DFT results

We ran PBE on LiAg₃O₂ (space group Ibam) and found that its formation energy from the elements is -0.60 eV per atom.

When LaNi₂SiGe (space group I4mm) is calculated with SevenNet-0 (machine-learned potential), the formation energy from the elements is -0.76 eV per atom.

We ran PET-OMat-S (machine-learned potential) on MnNiSeTe (space group P3m1) and found that its formation energy from the elements is -0.22 eV per atom.

When a sheet of Hf4S4Te3Se is calculated with PBEsol, the formation energy from the elements is -1.25 eV per atom.

We ran MACE-MPA-0 (machine-learned potential) on Ba₄Zr₂SnPbO₁₂ (space group I4/mmm) and found that its formation energy from the elements is -2.73 eV per atom.

When Mo₄Ag (space group Fmmm) is calculated with PBE, the formation energy from the elements is 0.19 eV per atom.

When 1T-HfSe₂ (space group P3̄m1) is calculated with MACE-MPA-0+D3(BJ) (machine-learned potential), the formation energy from the elements is -1.38 eV per atom.

When rutile-type ZrO₂ (space group P4₂/mnm) is calculated with SCAN (remark: doubtful: it includes the strain energy of another functional's geometry), the formation energy from the elements is -3.78 eV per atom. Measurements on ZrO2 (P21/c) find a formation enthalpy of -1097 kJ/mol (298 K, NIST-JANAF thermochemical tables).

We ran LDA on InAlS3 (space group R32) and found that its formation energy from the elements is -0.95 eV per atom.

When Li₂ScBiS₄ (space group C2/m) is calculated with PBEsol, the formation energy from the elements is -1.28 eV per atom.

We ran revTPSS on YScInN₃ (space group P2/m) (remark: doubtful: it includes the strain energy of another functional's geometry) and found that its formation energy from the elements is -1.16 eV per atom.

We ran PBE on FeNi₂O₄ (space group Fd3̄m) (remark: doubtful) and found that its formation energy from the elements is -0.87 eV per atom.

When HfTaSe4 (space group P2/m) is calculated with PBE+D3(BJ), the formation energy from the elements is -1.04 eV per atom.

We ran PBEsol on 2H-BaMnO₃ (space group P6₃/mmc) (remark: not the ground state) and found that its formation energy from the elements is -2.35 eV per atom.

When ScInGa₂Al₄O₁₂ (space group P1) is calculated with PBEsol, the formation energy from the elements is -2.67 eV per atom.

When NbW2S6 (space group Cm) is calculated with PET-OMAD-S (machine-learned potential) (remark: doubtful: it includes the strain energy of another functional's geometry), the formation energy from the elements is -1.00 eV per atom.

When VWN₂ (space group Pmm2) is calculated with PET-MAD-S 1.6 (machine-learned potential), the formation energy from the elements is -0.84 eV per atom.

We ran SevenNet-0 (machine-learned potential) on orthorhombic LaScO₃ (space group Pnma) and found that its formation energy from the elements is -3.58 eV per atom.

We ran WC on In₆Al₅GaP₁₀As₂ (space group P1) (remark: doubtful: it includes the strain energy of another functional's geometry) and found that its formation energy from the elements is -0.36 eV per atom.

We ran PBEsol on TaW₆ (space group Fmmm) and found that its formation energy from the elements is -0.04 eV per atom.

We ran LDA on ordered Ta₀.₅Nb₀.₅W (space group C2/c) (remark: doubtful: it includes the strain energy of another functional's geometry) and found that its formation energy from the elements is -0.04 eV per atom.

When VCoCu (space group I4mm) is calculated with LDA (remark: doubtful: it includes the strain energy of another functional's geometry), the formation energy from the elements is 0.02 eV per atom.

When MgSc2S4 (space group Fd-3m) is calculated with PBEsol, the formation energy from the elements is -1.82 eV per atom.

When Ti₂ZrTaGe₄Si₄ (space group C222) is calculated with LAK (remark: doubtful: it includes the strain energy of another functional's geometry), the formation energy from the elements is -0.29 eV per atom.

When wurtzite ZnSe (space group P6₃mc) is calculated with r2SCAN, the formation energy from the elements is -0.84 eV per atom. In experiments on ZnSe (F-43m), the formation enthalpy is -163.2 kJ/mol (298 K).

When a sheet of CdTiCl₆ (space group C2) (1 layer) is calculated with LAK (remark: doubtful: it includes the strain energy of another functional's geometry), the formation energy from the elements is -1.69 eV per atom.

We ran PBE+rVV10L on Ta2NbGe6 (space group C222) (remark: doubtful: it includes the strain energy of another functional's geometry) and found that its formation energy from the elements is -0.32 eV per atom.

We ran PBEsol on ordered GeS₁.₂₅Se₀.₇₅ (space group Cm) and found that its formation energy from the elements is -0.21 eV per atom.

When ZnHgSSe (space group R3m) is calculated with MACE-MPA-0+D3(BJ) (machine-learned potential), the formation energy from the elements is -0.47 eV per atom.

We ran PET-OMat-S (machine-learned potential) on Cs₃As₂I₉ (space group P3̄m1) and found that its formation energy from the elements is -0.95 eV per atom.

We ran LDA on ordered Ni₂Ge₀.₅Si₀.₅ (space group Pmn2₁) (remark: doubtful: it includes the strain energy of another functional's geometry) and found that its formation energy from the elements is -0.50 eV per atom.

When Al₈N₂As₄SbP (space group Fmm2) is calculated with PBEsol, the formation energy from the elements is -0.42 eV per atom.